Relaxed structures from a DFT study of interstitial B in Si (Fd-3m)

They can include metastable forms and reference structures, such as a clean host or a free molecule. Learned potentials proposed many of the starting structures, and made any amorphous part.

A periodic cell (BSi54, charge -1), relaxed in r2SCAN:
55
Lattice="8.1665 -8.1665 0 8.1665 0 8.1665 0 -8.1665 8.1665" pbc="T T T"
Si 7.492 -6.131 2.039
Si 4.765 -3.406 2.038
Si 2.039 -0.675 2.037
Si 8.844 -10.203 3.407
Si 6.13 -7.49 3.409
Si 3.4 -4.764 3.411
Si 7.467 -8.867 4.773
Si 4.763 -6.131 4.764
Si 10.2 -6.135 4.777
Si 2.035 -3.401 4.765
Si 7.476 -3.4 4.768
Si 4.769 -0.689 4.767
Si 8.847 -12.941 6.13
Si 6.081 -10.249 6.112
Si 11.566 -10.201 6.125
Si 3.393 -7.491 6.127
Si 8.836 -7.494 6.141
Si 6.128 -4.769 6.127
Si 4.787 -3.376 7.443
Si 7.485 -11.561 7.482
Si 10.201 -8.853 7.493
Si 4.772 -8.849 7.485
Si 2.083 -6.089 7.497
Si 7.476 -6.133 7.498
Si 12.934 -6.133 7.489
Si 10.2 -3.402 7.491
Si 7.494 -0.676 7.472
Si 8.865 -15.636 8.837
Si 6.132 -12.933 8.849
Si 14.297 -10.2 8.838
Si 11.562 -7.476 8.844
Si 8.851 -4.771 8.85
Si 11.655 -12.844 8.888
Si 3.402 -10.206 8.85
Si 8.851 -10.216 8.871
Si 6.112 -7.485 8.876
Si 7.487 -8.849 10.194
Si 12.944 -8.813 10.171
Si 10.204 -6.129 10.211
Si 7.511 -3.39 10.178
Si 10.215 -11.632 10.276
Si 4.701 -6.112 10.278
B 12.247 -12.238 10.898
Si 14.286 -12.875 11.506
Si 11.64 -10.219 11.494
Si 11.559 -15.68 11.604
Si 8.819 -12.944 11.605
Si 6.127 -10.207 11.57
Si 8.848 -7.492 11.587
Si 12.839 -11.666 12.895
Si 10.221 -8.859 12.905
Si 7.484 -6.121 12.909
Si 14.298 -15.648 14.286
Si 11.54 -12.962 14.341
Si 8.855 -10.206 14.285

A periodic cell (BSi54, atomic moments summing to 0.4 μB), relaxed in r2SCAN:
55
Lattice="8.1665 -8.1665 0 8.1665 0 8.1665 0 -8.1665 8.1665" pbc="T T T"
Si 7.486 -6.128 2.033
Si 4.762 -3.404 2.038
Si 2.04 -0.682 2.035
Si 8.847 -10.207 3.413
Si 6.127 -7.485 3.413
Si 3.404 -4.765 3.408
Si 7.479 -8.854 4.768
Si 4.764 -6.125 4.764
Si 10.201 -6.131 4.77
Si 2.044 -3.402 4.762
Si 7.48 -3.4 4.766
Si 4.766 -0.687 4.764
Si 8.849 -12.929 6.126
Si 6.116 -10.217 6.134
Si 11.565 -10.206 6.13
Si 3.404 -7.486 6.126
Si 8.844 -7.491 6.135
Si 6.127 -4.77 6.132
Si 7.483 -11.573 7.487
Si 4.761 -8.851 7.487
Si 10.205 -8.849 7.49
Si 2.05 -6.117 7.479
Si 7.484 -6.131 7.49
Si 12.934 -6.13 7.483
Si 4.779 -3.387 7.464
Si 10.203 -3.4 7.483
Si 7.488 -0.678 7.478
Si 8.854 -15.649 8.845
Si 3.4 -10.212 8.85
Si 14.297 -10.204 8.843
Si 11.564 -7.481 8.849
Si 8.85 -4.771 8.849
Si 6.122 -12.933 8.851
Si 11.608 -12.893 8.866
Si 8.83 -10.196 8.853
Si 6.133 -7.504 8.852
Si 10.196 -11.596 10.24
Si 7.481 -8.851 10.207
Si 12.945 -8.825 10.184
Si 4.738 -6.134 10.241
Si 10.209 -6.125 10.209
Si 7.506 -3.391 10.187
B 12.247 -12.24 10.897
Si 14.303 -12.91 11.54
Si 11.597 -10.2 11.535
Si 11.556 -15.673 11.594
Si 8.824 -12.944 11.595
Si 6.123 -10.211 11.573
Si 8.851 -7.487 11.573
Si 12.892 -11.613 12.917
Si 10.198 -8.835 12.928
Si 7.503 -6.141 12.928
Si 14.293 -15.653 14.289
Si 11.551 -12.95 14.317
Si 8.847 -10.207 14.291

A periodic cell (BSi54, charge +1), relaxed in HSE06 with forces of up to 0.24 eV/Å left:
55
Lattice="8.1665 -8.1665 0 8.1665 0 8.1665 0 -8.1665 8.1665" pbc="T T T"
Si 7.587 -6.216 1.923
Si 4.805 -3.438 2.076
Si 1.923 -0.56 2.072
Si 8.801 -10.191 3.435
Si 6.145 -7.459 3.378
Si 3.374 -4.74 3.411
Si 4.77 -6.074 4.73
Si 7.438 -3.409 4.719
Si 7.451 -8.817 4.783
Si 10.181 -6.091 4.784
Si 2.032 -3.384 4.783
Si 4.742 -0.673 4.785
Si 6.108 -10.193 6.147
Si 8.828 -7.466 6.142
Si 3.395 -7.425 6.136
Si 6.109 -4.742 6.147
Si 8.797 -12.909 6.152
Si 11.543 -10.186 6.152
Si 7.461 -11.542 7.508
Si 4.759 -8.832 7.502
Si 10.186 -8.821 7.502
Si 7.468 -6.106 7.494
Si 12.901 -6.097 7.509
Si 4.743 -3.384 7.49
Si 10.193 -3.391 7.502
Si 1.89 -6.104 7.626
Si 7.46 -0.537 7.616
Si 1.818 -8.631 7.705
B 8.814 -15.625 8.899
Si 6.156 -12.96 8.861
Si 11.549 -12.916 8.894
Si 3.388 -10.191 8.909
Si 8.835 -10.19 8.866
Si 14.277 -10.193 8.894
Si 6.11 -7.465 8.872
Si 11.551 -7.471 8.87
Si 8.824 -4.747 8.871
Si 10.185 -11.547 10.231
Si 7.475 -8.829 10.216
Si 12.911 -8.823 10.232
Si 4.754 -6.106 10.23
Si 10.191 -6.109 10.217
Si 7.466 -3.395 10.233
Si 8.825 -12.951 11.543
Si 11.552 -15.608 11.604
Si 14.266 -12.908 11.602
Si 6.103 -10.175 11.576
Si 11.556 -10.196 11.589
Si 8.825 -7.464 11.586
Si 10.19 -8.831 12.928
Si 7.466 -6.105 12.94
Si 12.908 -11.547 12.954
Si 14.264 -15.602 14.316
Si 11.551 -12.911 14.315
Si 8.783 -10.199 14.303

A periodic cell (BSi54, net moment 1 μB), relaxed in HSE06 with forces of up to 0.26 eV/Å left:
55
Lattice="8.1665 -8.1665 0 8.1665 0 8.1665 0 -8.1665 8.1665" pbc="T T T"
Si 7.545 -6.182 1.927
Si 4.863 -3.505 2.099
Si 2.223 -0.825 2.202
Si 8.813 -10.219 3.43
Si 6.129 -7.453 3.387
Si 3.395 -4.778 3.433
Si 7.467 -8.816 4.756
Si 4.734 -6.138 4.8
Si 10.181 -6.103 4.761
Si 2.037 -3.398 4.769
Si 7.502 -3.38 4.783
Si 4.757 -0.684 4.767
Si 8.784 -12.892 6.1
Si 6.113 -10.184 6.131
Si 11.55 -10.193 6.139
Si 8.831 -7.469 6.133
Si 6.109 -4.743 6.129
Si 3.325 -7.478 6.216
Si 7.456 -11.546 7.49
Si 4.749 -8.858 7.516
Si 10.189 -8.83 7.492
Si 7.469 -6.103 7.486
Si 12.897 -6.094 7.489
Si 4.748 -3.388 7.489
Si 10.214 -3.373 7.516
Si 7.422 -0.49 7.541
Si 1.853 -6.064 7.567
Si 1.721 -8.511 8.124
B 8.508 -15.342 8.631
Si 6.158 -12.971 8.852
Si 11.513 -12.913 8.873
Si 3.527 -10.328 8.934
Si 8.83 -10.195 8.857
Si 14.276 -10.149 8.862
Si 6.116 -7.478 8.855
Si 11.553 -7.472 8.86
Si 8.841 -4.75 8.857
Si 10.183 -11.541 10.237
Si 7.473 -8.837 10.216
Si 12.905 -8.824 10.235
Si 4.75 -6.102 10.192
Si 10.195 -6.113 10.218
Si 7.47 -3.376 10.189
Si 8.816 -12.943 11.547
Si 11.602 -15.604 11.613
Si 14.259 -12.889 11.56
Si 6.136 -10.207 11.594
Si 11.537 -10.177 11.597
Si 8.83 -7.474 11.579
Si 12.904 -11.542 12.94
Si 7.45 -6.099 12.897
Si 10.178 -8.826 12.954
Si 14.232 -15.594 14.264
Si 11.539 -12.909 14.301
Si 8.823 -10.133 14.378

A periodic cell (BSi54, charge -2, net moment 1 μB), relaxed in HSE06 with forces of up to 0.13 eV/Å left:
55
Lattice="8.1665 -8.1665 0 8.1665 0 8.1665 0 -8.1665 8.1665" pbc="T T T"
Si 7.586 -6.225 1.896
Si 4.888 -3.53 2.075
Si 2.332 -0.942 2.301
Si 8.825 -10.235 3.438
Si 6.146 -7.437 3.387
Si 3.408 -4.775 3.432
Si 7.473 -8.826 4.75
Si 4.703 -6.174 4.811
Si 10.19 -6.108 4.753
Si 2.029 -3.395 4.759
Si 7.534 -3.35 4.801
Si 4.755 -0.676 4.756
Si 8.802 -12.86 6.081
Si 6.106 -10.173 6.136
Si 11.556 -10.198 6.131
Si 8.823 -7.461 6.13
Si 6.103 -4.744 6.098
Si 3.263 -7.489 6.273
Si 7.454 -11.545 7.471
Si 4.714 -8.857 7.526
Si 10.189 -8.831 7.486
Si 1.776 -6.09 7.526
Si 7.459 -6.093 7.486
Si 12.901 -6.095 7.468
Si 4.752 -3.391 7.492
Si 10.22 -3.338 7.528
Si 7.448 -0.411 7.512
Si 1.704 -8.501 8.404
B 8.465 -15.289 8.535
Si 6.191 -13.003 8.849
Si 11.469 -12.939 8.824
Si 14.301 -10.109 8.817
Si 3.555 -10.354 8.942
Si 8.828 -10.201 8.855
Si 6.104 -7.482 8.853
Si 11.56 -7.471 8.854
Si 8.847 -4.74 8.852
Si 10.183 -11.559 10.233
Si 7.471 -8.836 10.218
Si 12.923 -8.824 10.232
Si 4.721 -6.099 10.168
Si 10.197 -6.113 10.218
Si 7.468 -3.35 10.166
Si 8.798 -12.957 11.549
Si 14.256 -12.886 11.533
Si 11.611 -15.614 11.618
Si 6.133 -10.219 11.594
Si 11.536 -10.177 11.591
Si 8.824 -7.466 11.587
Si 12.906 -11.544 12.936
Si 7.439 -6.081 12.901
Si 10.179 -8.825 12.953
Si 14.211 -15.612 14.243
Si 11.528 -12.907 14.305
Si 8.838 -10.076 14.434

A periodic cell (BSi54, charge -3), relaxed in HSE06 with forces of up to 0.11 eV/Å left:
55
Lattice="8.1665 -8.1665 0 8.1665 0 8.1665 0 -8.1665 8.1665" pbc="T T T"
Si 7.599 -6.239 1.882
Si 4.89 -3.531 2.076
Si 2.315 -0.931 2.267
Si 8.837 -10.23 3.437
Si 6.158 -7.431 3.389
Si 3.413 -4.777 3.438
Si 7.48 -8.831 4.747
Si 4.689 -6.196 4.815
Si 10.197 -6.117 4.753
Si 2.033 -3.384 4.755
Si 7.545 -3.351 4.803
Si 4.752 -0.673 4.76
Si 8.799 -12.835 6.074
Si 6.105 -10.168 6.133
Si 11.559 -10.199 6.136
Si 8.822 -7.462 6.131
Si 6.099 -4.751 6.087
Si 3.233 -7.504 6.313
Si 7.451 -11.534 7.462
Si 4.704 -8.855 7.535
Si 10.19 -8.829 7.493
Si 1.758 -6.082 7.517
Si 7.459 -6.097 7.484
Si 12.895 -6.095 7.46
Si 4.751 -3.393 7.491
Si 10.217 -3.326 7.536
Si 7.458 -0.404 7.516
Si 1.734 -8.494 8.38
B 8.464 -15.278 8.508
Si 6.196 -13.006 8.845
Si 11.465 -12.946 8.819
Si 14.308 -10.11 8.815
Si 3.555 -10.356 8.943
Si 8.828 -10.204 8.864
Si 6.099 -7.481 8.858
Si 11.564 -7.47 8.864
Si 8.844 -4.737 8.851
Si 10.188 -11.566 10.238
Si 7.47 -8.832 10.223
Si 12.932 -8.829 10.238
Si 4.708 -6.11 10.166
Si 10.195 -6.109 10.22
Si 7.473 -3.344 10.166
Si 8.796 -12.971 11.549
Si 14.254 -12.891 11.526
Si 11.603 -15.629 11.619
Si 6.135 -10.223 11.601
Si 11.539 -10.179 11.594
Si 8.826 -7.465 11.595
Si 12.908 -11.546 12.935
Si 7.44 -6.077 12.907
Si 10.182 -8.828 12.951
Si 14.208 -15.61 14.245
Si 11.52 -12.907 14.303
Si 8.842 -10.065 14.45

A periodic cell (BSi54, charge -1, net moment 2 μB), relaxed in HSE06 with forces of up to 0.13 eV/Å left:
55
Lattice="8.1665 -8.1665 0 8.1665 0 8.1665 0 -8.1665 8.1665" pbc="T T T"
Si 7.553 -6.189 1.896
Si 4.861 -3.496 2.094
Si 2.211 -0.845 2.214
Si 8.82 -10.234 3.446
Si 6.147 -7.448 3.375
Si 3.402 -4.773 3.435
Si 7.473 -8.821 4.755
Si 4.731 -6.157 4.787
Si 10.184 -6.112 4.755
Si 2.038 -3.398 4.778
Si 7.519 -3.378 4.779
Si 4.764 -0.678 4.779
Si 8.789 -12.873 6.109
Si 6.105 -10.17 6.131
Si 11.559 -10.197 6.145
Si 8.828 -7.466 6.136
Si 6.107 -4.747 6.109
Si 3.302 -7.474 6.228
Si 7.45 -11.53 7.479
Si 4.724 -8.85 7.517
Si 10.192 -8.83 7.493
Si 7.462 -6.099 7.486
Si 12.891 -6.089 7.48
Si 4.756 -3.394 7.495
Si 10.211 -3.357 7.517
Si 7.458 -0.485 7.548
Si 1.84 -6.091 7.552
Si 1.742 -8.538 8.208
B 8.495 -15.306 8.577
Si 6.156 -12.962 8.847
Si 11.501 -12.93 8.857
Si 3.52 -10.325 8.928
Si 8.827 -10.194 8.861
Si 14.291 -10.143 8.856
Si 6.106 -7.48 8.855
Si 11.555 -7.468 8.861
Si 8.843 -4.745 8.854
Si 10.186 -11.55 10.231
Si 7.47 -8.831 10.22
Si 12.913 -8.825 10.232
Si 4.735 -6.111 10.191
Si 10.195 -6.108 10.22
Si 7.472 -3.375 10.191
Si 8.811 -12.957 11.537
Si 11.598 -15.624 11.618
Si 14.256 -12.895 11.557
Si 6.137 -10.209 11.601
Si 11.539 -10.18 11.593
Si 8.829 -7.468 11.586
Si 12.904 -11.545 12.942
Si 10.182 -8.826 12.948
Si 7.451 -6.089 12.911
Si 14.237 -15.596 14.278
Si 11.526 -12.911 14.298
Si 8.828 -10.116 14.388

A periodic cell (BSi54, charge -1), relaxed in HSE06:
55
Lattice="8.1665 -8.1665 0 8.1665 0 8.1665 0 -8.1665 8.1665" pbc="T T T"
Si 7.569 -6.21 1.921
Si 4.887 -3.537 2.091
Si 2.354 -0.931 2.298
Si 8.824 -10.224 3.424
Si 6.132 -7.447 3.391
Si 3.404 -4.79 3.436
Si 7.472 -8.822 4.748
Si 4.756 -0.68 4.744
Si 4.712 -6.167 4.826
Si 10.187 -6.099 4.755
Si 2.028 -3.405 4.75
Si 7.524 -3.357 4.806
Si 8.795 -12.878 6.076
Si 6.115 -10.185 6.133
Si 11.547 -10.194 6.117
Si 8.834 -7.468 6.126
Si 6.102 -4.739 6.119
Si 3.282 -7.499 6.268
Si 7.456 -11.56 7.482
Si 4.742 -8.868 7.523
Si 10.191 -8.835 7.485
Si 1.79 -6.074 7.539
Si 7.468 -6.098 7.479
Si 12.904 -6.096 7.478
Si 4.742 -3.38 7.485
Si 10.224 -3.355 7.524
Si 7.423 -0.415 7.502
Si 1.67 -8.468 8.384
B 8.449 -15.296 8.561
Si 11.481 -12.926 8.835
Si 14.291 -10.113 8.819
Si 6.182 -13.001 8.858
Si 3.57 -10.366 8.944
Si 8.826 -10.201 8.851
Si 6.114 -7.476 8.85
Si 11.555 -7.471 8.851
Si 8.844 -4.744 8.851
Si 10.183 -11.549 10.233
Si 7.471 -8.84 10.213
Si 12.913 -8.824 10.228
Si 4.736 -6.091 10.171
Si 10.194 -6.116 10.215
Si 7.468 -3.352 10.165
Si 14.26 -12.879 11.535
Si 11.619 -15.596 11.615
Si 8.806 -12.945 11.551
Si 6.14 -10.22 11.592
Si 11.532 -10.17 11.594
Si 8.823 -7.472 11.579
Si 12.905 -11.54 12.931
Si 7.437 -6.089 12.888
Si 10.171 -8.823 12.963
Si 14.205 -15.607 14.232
Si 11.54 -12.905 14.305
Si 8.834 -10.09 14.427

A periodic cell (BSi54, charge +1), relaxed in DD-RSH-CAM with forces of up to 0.15 eV/Å left:
55
Lattice="8.1665 -8.1665 0 8.1665 0 8.1665 0 -8.1665 8.1665" pbc="T T T"
Si 7.588 -6.217 1.921
Si 4.807 -3.439 2.077
Si 1.924 -0.561 2.072
Si 8.801 -10.191 3.436
Si 6.146 -7.458 3.377
Si 3.373 -4.739 3.41
Si 4.771 -6.074 4.729
Si 7.438 -3.41 4.717
Si 7.451 -8.816 4.782
Si 10.181 -6.09 4.784
Si 2.032 -3.384 4.783
Si 4.741 -0.673 4.785
Si 6.107 -10.193 6.148
Si 8.828 -7.466 6.142
Si 3.395 -7.423 6.137
Si 6.109 -4.742 6.148
Si 8.797 -12.909 6.153
Si 11.543 -10.186 6.152
Si 7.461 -11.541 7.508
Si 4.757 -8.832 7.502
Si 10.186 -8.821 7.501
Si 7.468 -6.106 7.493
Si 12.901 -6.096 7.509
Si 4.743 -3.384 7.49
Si 10.192 -3.39 7.502
Si 1.889 -6.106 7.626
Si 7.461 -0.536 7.616
Si 1.821 -8.634 7.703
B 8.815 -15.627 8.899
Si 6.157 -12.96 8.862
Si 11.548 -12.917 8.894
Si 3.388 -10.191 8.911
Si 8.836 -10.19 8.866
Si 14.277 -10.193 8.894
Si 6.11 -7.465 8.873
Si 11.551 -7.472 8.869
Si 8.824 -4.747 8.872
Si 10.185 -11.547 10.231
Si 7.476 -8.829 10.215
Si 12.911 -8.823 10.232
Si 4.753 -6.107 10.231
Si 10.191 -6.11 10.217
Si 7.466 -3.395 10.233
Si 8.824 -12.952 11.543
Si 11.552 -15.608 11.605
Si 14.266 -12.908 11.603
Si 6.102 -10.174 11.576
Si 11.556 -10.196 11.59
Si 8.825 -7.463 11.587
Si 10.19 -8.831 12.928
Si 7.465 -6.105 12.941
Si 12.908 -11.547 12.954
Si 14.263 -15.602 14.317
Si 11.551 -12.91 14.316
Si 8.781 -10.199 14.304

A periodic cell (BSi54, net moment 1 μB), relaxed in DD-RSH-CAM with forces of up to 0.15 eV/Å left:
55
Lattice="8.1665 -8.1665 0 8.1665 0 8.1665 0 -8.1665 8.1665" pbc="T T T"
Si 7.546 -6.183 1.927
Si 4.862 -3.505 2.098
Si 2.219 -0.821 2.204
Si 8.81 -10.219 3.432
Si 6.13 -7.452 3.387
Si 3.394 -4.777 3.433
Si 7.466 -8.815 4.757
Si 4.734 -6.137 4.799
Si 10.18 -6.101 4.761
Si 2.036 -3.398 4.769
Si 7.502 -3.379 4.781
Si 4.757 -0.684 4.766
Si 8.784 -12.894 6.102
Si 6.113 -10.184 6.132
Si 11.55 -10.193 6.139
Si 8.831 -7.469 6.134
Si 6.11 -4.743 6.128
Si 3.325 -7.478 6.215
Si 7.456 -11.546 7.49
Si 4.748 -8.857 7.514
Si 10.19 -8.83 7.492
Si 7.469 -6.102 7.485
Si 12.897 -6.094 7.489
Si 4.749 -3.388 7.488
Si 10.214 -3.372 7.515
Si 7.424 -0.492 7.543
Si 1.855 -6.067 7.569
Si 1.725 -8.515 8.118
B 8.511 -15.346 8.634
Si 6.159 -12.972 8.852
Si 11.514 -12.913 8.874
Si 3.525 -10.325 8.934
Si 8.83 -10.195 8.857
Si 14.276 -10.15 8.863
Si 6.116 -7.478 8.855
Si 11.553 -7.472 8.86
Si 8.841 -4.75 8.857
Si 10.182 -11.541 10.237
Si 7.473 -8.837 10.215
Si 12.906 -8.823 10.235
Si 4.75 -6.102 10.191
Si 10.195 -6.113 10.217
Si 7.47 -3.377 10.189
Si 8.815 -12.944 11.548
Si 11.602 -15.601 11.615
Si 14.259 -12.889 11.561
Si 6.135 -10.206 11.594
Si 11.538 -10.178 11.597
Si 8.83 -7.474 11.578
Si 12.904 -11.542 12.94
Si 7.45 -6.1 12.896
Si 10.178 -8.826 12.952
Si 14.233 -15.594 14.265
Si 11.539 -12.909 14.301
Si 8.823 -10.133 14.377

A periodic cell (BSi54, charge -2, net moment 1 μB), relaxed in DD-RSH-CAM:
55
Lattice="8.1665 -8.1665 0 8.1665 0 8.1665 0 -8.1665 8.1665" pbc="T T T"
Si 7.587 -6.225 1.899
Si 4.888 -3.53 2.075
Si 2.331 -0.94 2.303
Si 8.821 -10.234 3.439
Si 6.146 -7.436 3.389
Si 3.406 -4.775 3.432
Si 7.472 -8.824 4.75
Si 4.702 -6.173 4.811
Si 10.188 -6.107 4.754
Si 2.029 -3.395 4.758
Si 7.533 -3.349 4.801
Si 4.754 -0.676 4.754
Si 8.803 -12.861 6.082
Si 6.106 -10.173 6.136
Si 11.556 -10.198 6.131
Si 8.823 -7.461 6.131
Si 6.103 -4.743 6.098
Si 3.263 -7.49 6.271
Si 7.454 -11.546 7.471
Si 4.714 -8.856 7.525
Si 10.189 -8.831 7.486
Si 1.778 -6.091 7.527
Si 7.459 -6.093 7.484
Si 12.901 -6.096 7.468
Si 4.752 -3.391 7.49
Si 10.219 -3.338 7.527
Si 7.449 -0.413 7.513
Si 1.706 -8.504 8.397
B 8.466 -15.291 8.538
Si 6.191 -13.004 8.85
Si 11.471 -12.938 8.825
Si 14.3 -10.11 8.818
Si 3.555 -10.353 8.941
Si 8.828 -10.201 8.856
Si 6.105 -7.481 8.853
Si 11.56 -7.472 8.855
Si 8.847 -4.741 8.852
Si 10.183 -11.559 10.234
Si 7.472 -8.836 10.217
Si 12.923 -8.824 10.233
Si 4.723 -6.098 10.167
Si 10.197 -6.114 10.217
Si 7.467 -3.352 10.165
Si 14.256 -12.885 11.535
Si 11.612 -15.61 11.619
Si 8.797 -12.957 11.55
Si 6.133 -10.218 11.594
Si 11.537 -10.177 11.59
Si 8.824 -7.467 11.586
Si 12.905 -11.544 12.935
Si 7.439 -6.082 12.9
Si 10.179 -8.826 12.951
Si 14.212 -15.613 14.243
Si 11.528 -12.907 14.305
Si 8.839 -10.076 14.433

A periodic cell (BSi54, charge -3), relaxed in DD-RSH-CAM:
55
Lattice="8.1665 -8.1665 0 8.1665 0 8.1665 0 -8.1665 8.1665" pbc="T T T"
Si 7.599 -6.239 1.885
Si 4.89 -3.532 2.077
Si 2.314 -0.929 2.27
Si 8.833 -10.23 3.437
Si 6.157 -7.431 3.391
Si 3.41 -4.777 3.438
Si 7.48 -8.83 4.747
Si 4.688 -6.194 4.815
Si 10.197 -6.117 4.754
Si 2.033 -3.383 4.754
Si 7.544 -3.349 4.803
Si 4.751 -0.673 4.76
Si 8.8 -12.836 6.075
Si 6.105 -10.168 6.134
Si 11.558 -10.198 6.137
Si 8.822 -7.461 6.132
Si 6.099 -4.75 6.088
Si 3.233 -7.504 6.309
Si 7.452 -11.534 7.462
Si 4.705 -8.853 7.534
Si 10.19 -8.829 7.493
Si 1.76 -6.082 7.518
Si 7.459 -6.097 7.483
Si 12.894 -6.096 7.46
Si 4.751 -3.392 7.49
Si 10.217 -3.327 7.536
Si 7.458 -0.406 7.516
Si 1.736 -8.496 8.373
B 8.465 -15.28 8.51
Si 6.197 -13.007 8.846
Si 11.466 -12.945 8.821
Si 14.307 -10.111 8.816
Si 3.554 -10.355 8.943
Si 8.829 -10.204 8.865
Si 6.101 -7.48 8.858
Si 11.564 -7.471 8.865
Si 8.844 -4.739 8.852
Si 10.188 -11.566 10.238
Si 7.471 -8.832 10.223
Si 12.932 -8.829 10.239
Si 4.71 -6.109 10.164
Si 10.195 -6.111 10.219
Si 7.472 -3.346 10.165
Si 14.254 -12.89 11.527
Si 11.604 -15.625 11.619
Si 8.796 -12.971 11.551
Si 6.134 -10.221 11.601
Si 11.539 -10.18 11.594
Si 8.826 -7.465 11.595
Si 12.907 -11.546 12.934
Si 10.182 -8.829 12.947
Si 7.441 -6.078 12.906
Si 14.208 -15.61 14.246
Si 11.52 -12.907 14.303
Si 8.842 -10.065 14.448

A periodic cell (BSi54, charge -1, net moment 2 μB), relaxed in DD-RSH-CAM:
55
Lattice="8.1665 -8.1665 0 8.1665 0 8.1665 0 -8.1665 8.1665" pbc="T T T"
Si 7.552 -6.187 1.895
Si 4.854 -3.49 2.095
Si 2.21 -0.844 2.207
Si 8.825 -10.228 3.447
Si 6.148 -7.453 3.374
Si 3.403 -4.776 3.436
Si 7.47 -8.825 4.757
Si 4.733 -6.158 4.79
Si 10.188 -6.111 4.758
Si 2.037 -3.4 4.778
Si 7.521 -3.38 4.782
Si 4.764 -0.676 4.779
Si 8.792 -12.877 6.111
Si 6.102 -10.172 6.134
Si 11.552 -10.191 6.141
Si 8.828 -7.468 6.131
Si 6.107 -4.746 6.114
Si 3.301 -7.481 6.229
Si 7.451 -11.533 7.478
Si 4.728 -8.846 7.519
Si 10.188 -8.827 7.497
Si 7.466 -6.103 7.485
Si 12.893 -6.092 7.478
Si 4.75 -3.388 7.49
Si 10.208 -3.36 7.519
Si 1.841 -6.095 7.556
Si 7.462 -0.485 7.552
Si 1.748 -8.544 8.196
B 8.502 -15.312 8.584
Si 6.151 -12.958 8.848
Si 11.503 -12.93 8.856
Si 3.515 -10.32 8.92
Si 8.826 -10.194 8.862
Si 14.292 -10.146 8.855
Si 6.105 -7.474 8.857
Si 11.555 -7.466 8.863
Si 8.836 -4.742 8.856
Si 10.189 -11.55 10.229
Si 7.467 -8.83 10.219
Si 12.914 -8.828 10.231
Si 4.73 -6.112 10.195
Si 10.192 -6.105 10.219
Si 7.474 -3.369 10.197
Si 8.817 -12.957 11.537
Si 11.592 -15.628 11.617
Si 14.256 -12.895 11.553
Si 6.139 -10.209 11.602
Si 11.54 -10.18 11.592
Si 8.826 -7.465 11.582
Si 12.905 -11.546 12.94
Si 10.181 -8.824 12.94
Si 7.449 -6.087 12.91
Si 14.241 -15.599 14.279
Si 11.528 -12.909 14.301
Si 8.835 -10.113 14.39

A periodic cell (BSi54, charge -1), relaxed in DD-RSH-CAM:
55
Lattice="8.1665 -8.1665 0 8.1665 0 8.1665 0 -8.1665 8.1665" pbc="T T T"
Si 7.57 -6.211 1.927
Si 4.888 -3.54 2.09
Si 2.353 -0.924 2.294
Si 8.823 -10.22 3.423
Si 6.128 -7.448 3.393
Si 3.405 -4.792 3.436
Si 7.473 -8.818 4.749
Si 2.027 -3.407 4.747
Si 4.755 -0.681 4.74
Si 4.71 -6.168 4.829
Si 10.184 -6.097 4.757
Si 7.524 -3.354 4.807
Si 8.795 -12.883 6.076
Si 6.118 -10.185 6.133
Si 11.545 -10.193 6.113
Si 8.834 -7.468 6.129
Si 6.101 -4.737 6.118
Si 3.28 -7.502 6.269
Si 7.456 -11.563 7.482
Si 4.743 -8.868 7.522
Si 10.191 -8.837 7.486
Si 1.794 -6.073 7.546
Si 7.467 -6.096 7.478
Si 12.905 -6.097 7.476
Si 4.74 -3.377 7.482
Si 10.223 -3.352 7.526
Si 7.421 -0.416 7.507
Si 1.678 -8.472 8.362
B 8.449 -15.3 8.568
Si 11.483 -12.922 8.838
Si 14.289 -10.115 8.821
Si 6.115 -7.476 8.85
Si 6.185 -13.007 8.858
Si 3.571 -10.363 8.945
Si 8.825 -10.203 8.851
Si 11.555 -7.471 8.851
Si 8.844 -4.745 8.85
Si 10.184 -11.547 10.234
Si 7.471 -8.841 10.211
Si 12.911 -8.825 10.228
Si 4.737 -6.09 10.171
Si 10.193 -6.117 10.215
Si 7.47 -3.351 10.165
Si 14.261 -12.877 11.536
Si 11.617 -15.591 11.615
Si 8.806 -12.942 11.553
Si 6.139 -10.221 11.59
Si 11.534 -10.172 11.596
Si 8.822 -7.473 11.578
Si 12.906 -11.541 12.934
Si 7.436 -6.091 12.887
Si 10.171 -8.824 12.959
Si 14.204 -15.61 14.23
Si 11.539 -12.905 14.306
Si 8.834 -10.087 14.428
